DFT results

Ti₃Ga₂Sn (space group Cmmm) by r²SCAN => bulk resistivity times mean free path along the axis where the product is largest 25.0 ×10⁻¹⁶ Ω m²
KCuCrF₆ (space group P2₁/c) by r2SCAN+U => nearest-neighbour Cu–F distance 1.88 angstrom, nearest-neighbour Cr–F distance 1.89 angstrom, nearest-neighbour K–F distance 2.79 angstrom
K₅CuAs₂ (space group P6₃/mmc) by r2SCAN+rVV10 (remark: elastically unstable) => stiffness matrix element C11 35.8 GPa, stiffness matrix element C12 15.8 GPa, stiffness matrix element C13 5.5 GPa, stiffness matrix element C33 51.4 GPa, stiffness matrix element C44 -0.7 GPa
NaPt(SO₄)₂ (space group C2/m) by r²SCAN => atomisation energy per atom including spin-orbit effects 4.20 eV atom⁻¹
SmMoO₄Br (space group P1̄) by r²SCAN => mean atomic volume 18 Å^3/atom
Cu₃Cr₂O₈ (space group P1̄) by r2SCAN+U => site-resolved magnetic moment (Cr) -0.59 Bohr magnetons
ZrNi₄Si₂ (space group P4₂/mnm) by r²SCAN => reflectance at 450 nm 46 %, reflectance at 550 nm 51 %, reflectance at 633 nm 60 %, reflectance at 650 nm 62 %
K2LiTl3Cl6 (space group C2/m) by HSE06 => calculated direct band gap 4.45 eV, calculated band-gap energy (incl. SOC) 4.04 eV, calculated minimum direct band gap with spin-orbit coupling 4.26 eV
YNi₃Co₄O₁₂ (space group Im3̄) by r2SCAN+U => per-atom electron population of the occupied Y(4d) states 1.1, Y 4d-band center vs. VBM (occupied states) -3.47 eV, per-atom electron population of the occupied Ni(3d) states 8.0, Ni 3d-band center vs. VBM (occupied states) -3.85 eV, per-atom electron population of the occupied Co(3d) states 7.1, Co 3d-band center vs. VBM (occupied states) -2.66 eV
LiPmSe₂ (space group R3̄m) by r2SCAN shifted to the HSE06 gap => n⊥c (λ = 589 nm) 2.73, real part of the refractive index for E ∥ c at 589 nm 2.59
CaRh₂GaP (space group I4mm) by r²SCAN => unscreened free-carrier plasma energy ħω_p 4.22 eV, smallest eigenvalue of the unscreened plasma frequency tensor 3.80 eV, energy of the lowest plasmon mode 14.45 eV, αs (opaque sample) 48 %, T_lum (film thickness 10 nm) 31 %, width of the hyperbolic frequency range 0.00 eV
NiGeIrO₆ (space group P3̄1c) by r2SCAN+U => absolute value of eQV_zz/h at the germanium nucleus 9.30 MHz, max. NQR freq. (Ge) 1.53 MHz, EFG Vzz (O) -7.17 ×10²¹ V/m², asymmetry parameter of the electric field gradient at O 0.52, absolute value of eQV_zz/h at the oxygen nucleus 4.44 MHz, max. NQR freq. (O) 1.27 MHz
Y₂MgSe₄ (space group I4̄2d) by r²SCAN => me* in the ab plane 2.4 m_e, me* along c 0.39 m_e
RbZnPuSe₃ (space group Cmcm) by r2SCAN+rVV10 => formation energy per atom -1.5 eV atom⁻¹
Sc5Pt6Al (space group Immm) by r²SCAN => formation energy per atom -1.3 eV atom⁻¹
C₅H₇Cl₃O (space group P2₁/c) by r2SCAN+rVV10 => mean atomic volume 12 Å^3/atom; vs experiment: volume = 13.03 Å³/atom (190 K, diffraction)
K₂NiP₂ (space group Cmcm) by r²SCAN => average atomic basin volume of potassium from Bader analysis 22.1 Å3, average atomic basin volume of nickel from Bader analysis 15.1 Å3, average atomic basin volume of phosphorus from Bader analysis 31.3 Å3
K₂CaYbSb₂ (space group P4̄m2) by r2SCAN+SOC => r2SCAN+SOC band gap 0.00 eV
USn3 (space group Pm-3m) by r²SCAN => real permittivity ε′ at 633 nm -11, Im(ε) at 633 nm 26
Hf₃Rh₅ (space group Pbam) by r²SCAN => stiffness matrix element C44 88.9 GPa, stiffness matrix element C55 86.5 GPa, stiffness matrix element C66 52.3 GPa
MgIn₄Bi₃ (space group P1̄) by r2SCAN+rVV10 => bulk resistivity times mean free path along the axis where the product is largest 38.0 ×10⁻¹⁶ Ω m²
SrTa2O6 (space group P-31m) by r²SCAN => r2SCAN-calculated gap in the absence of spin-orbit effects 4.95 eV; vs experiment: SrTa2O6 (orthorhombic, Pnma): band gap = 4.4 eV
K₂SrVB₅O₁₂ (space group P2₁) by r²SCAN => modulus of rigidity (G) 23.6 GPa, elastic modulus (E) 61.4 GPa, Poisson ratio (ν) 0.30, mass density 2.80 g/cm^3, bulk modulus −V(∂P/∂V) 46.9 GPa, universal anisotropy index A^U 1.2
Cs3Hg2MnCl9 (space group R-3m) by r2SCAN+U+rVV10 => valence-band hole effective mass within the ab plane 1.9 m_e, effective hole mass along the crystallographic c axis 6.6 m_e